Simulation summary

In the lab, Fe2O3 (R-3c) shows a volume of 10.06 Å³/atom (diffraction). Within rigid-ion Morse (force field), Rh2O3(II)-type Fe2O3 is found to have a volume of 9.2 Å³/atom.
Within DFT-PBEsol, Au9InSn2 intermetallic [#187] (-3% isotropic strain within the (0001) plane) is found to have a volume of 19.8 Å³/atom.
Within WC, V5Ta intermetallic [#189] (remark: doubtful: it includes the strain energy of another functional's geometry) is found to have a formation energy of 0.30 eV/atom.
Within DFT-PBEsol, SmTlTe2 [R-3m] is found to have a density of states within about 0.2 eV of the Fermi level of 2.614 states/eV per atom, a mean Fermi velocity of 0.751 10⁵ m/s, a spin polarisation near the Fermi level of 90.69 % and a largest spin moment on one atom of 5.315 μB.
AlGaS2Se [#8] was studied in DFT-HSE06, where its mean electron effective mass equals 0.27 m_e.
Within r2SCAN-L, Pb2SeTe [Cm] is found to have an onset of strong absorption (10 per μm) of 1.560 eV, a reflectance at 589 nm of 54.01 %, a refractive index at 589 nm of 5.450, an extinction coefficient at 589 nm of 2.409, a refractive index at 193 nm of 0.758 and an extinction coefficient at 193 nm of 1.601.
Within DFT-PBEsol, RuIr2Co intermetallic [#47] (up-up-down spin configuration) (remark: doubtful) is found to have a density of states within about 0.4 eV of the Fermi level of 1.191 states/eV per atom, a largest spin moment on one atom of 0.000 μB and an energy relative to the parallel start of 13.20 meV per Co atom.
triclinic Mg2V2O7 was studied in DSH, where its calculated band gap equals 5.78 eV.